1. tetragonal CuFeO2 (space group I-4m2): hybrid DFT (HSE06) magnetic moment per atom 0.00 μB/atom; vs lab value: CuFeO2 (delafossite, rhombohedral, R-3m): saturation moment per atom 1.25 μB (powder, in a saturating field, 8 K, pulsed-field magnetization)
2. tetragonal Y3HfPt4PbBi3 (space group P-42m): DFT (r2SCAN) magnetic moment per atom 0.00 μB/atom
3. B-V2O5: r2SCAN+U magnetic moment per atom 0.00 μB/atom
4. trigonal CaMg5Zn3P6 (space group P31m): DFT (r2SCAN) magnetic moment per atom 0.00 μB/atom
5. orthorhombic CaY2Ag2O5 (space group Immm): DFT (r2SCAN) magnetic moment per atom 0.00 μB/atom
6. orthorhombic Mg3B2N4 (space group Pmm2): DFT (r2SCAN) magnetic moment per atom 0.00 μB/atom
7. InNbRuS5 (space group R3m): r2SCAN+rVV10 (remark: the magnetic order is undecided) magnetic moment per atom 0.00 μB/atom
8. tetragonal Ba2Cu2Se3 (space group P4212): DFT (r2SCAN) magnetic moment per atom 0.00 μB/atom